DFT results

Task: estimate the r²SCAN result for ordered W₀.₂₅Mo₀.₇₅Si₂ in P4/mmm.
Answer: volume 13 Å³/atom

Q: What does r²SCAN+U give for SrAg₂MnV₂O₈ in C2/c?
A: The volume is 14 Å³/atom.
When SrAg2MnV2O8 (C2/c) is measured, the volume is 13.45 Å³/atom (diffraction).

Q: What does r²SCAN give for Ta₂VRe in Fm-3m (no spin)?
A: The volume is 16 Å³/atom.

Task: estimate the r²SCAN+rVV10 result for NiFeCl₄ in Imma.
Answer: volume 20 Å³/atom

Task: estimate the r²SCAN+U result for LiMo₂O₄ in P4₁22.
Answer: volume 12 Å³/atom

Q: What does r²SCAN+U give for Fe₄O₅ in C2/m?
A: The volume is 11 Å³/atom.
When Fe4O5 (Cmcm) is measured, the volume is 9.94 Å³/atom (diffraction).

Task: estimate the r²SCAN+rVV10 result for ordered Ac₂Te₂.₅S₀.₅ in P2₁/m.
Answer: volume 36 Å³/atom

Q: What does PBE give for PbSb2O6 in P-31m?
A: The volume is 15 Å³/atom.
Measurements on it find a volume of 14.49 Å³/atom (diffraction).

Q: What does r²SCAN give for FeCo₂Pt in P4/mmm?
A: The volume is 12 Å³/atom.

Task: estimate the r²SCAN+rVV10 result for NaNiSe in P4/nmm.
Answer: volume 17 Å³/atom

Q: What does r²SCAN give for YPt4Al4 in P4/nmm?
A: The volume is 17 Å³/atom.

Q: What does r²SCAN+rVV10 give for SmZn5 in F-43m?
A: The volume is 17 Å³/atom.
In experiments on SmZn5 (P6/mmm), the volume is 17.68 Å³/atom (diffraction).

Q: What does r²SCAN give for TlAuSe₂ in P4/mbm?
A: The volume is 28 Å³/atom.

Task: estimate the r²SCAN result for PrZn3As3 in P63/mmc.
Answer: volume 22 Å³/atom

Task: estimate the r²SCAN result for Cs₃SbS₂F₄ in C2.
Answer: volume 27 Å³/atom

Task: estimate the r²SCAN+U result for Mn₃Fe₂F₁₂ in P622.
Answer: volume 18 Å³/atom

Q: What does r²SCAN+U give for Sr₂FeO₂(CO₃) in Amm2?
A: The volume is 14 Å³/atom.

Task: estimate the r²SCAN result for Y2FeOs3 in R-3m.
Answer: volume 18 Å³/atom

Task: estimate the r²SCAN result for ZnNi₃O₄ in I4/mmm.
Answer: volume 9 Å³/atom

Task: estimate the r²SCAN+rVV10 result for Fr₃SnBr₅ in P6₃/mcm.
Answer: volume 41 Å³/atom

Q: What does r²SCAN+rVV10 give for KVWBr₆ in R3?
A: The volume is 29 Å³/atom.

Task: estimate the PBE result for PrRu₂B₂ in Fddd.
Answer: volume 15 Å³/atom

Q: What does r²SCAN give for Eu₂ZnH₄Br₂ in C2?
A: The volume is 18 Å³/atom.

Q: What does r²SCAN give for BaCu₃H₅ in I4/mcm?
A: The volume is 13 Å³/atom.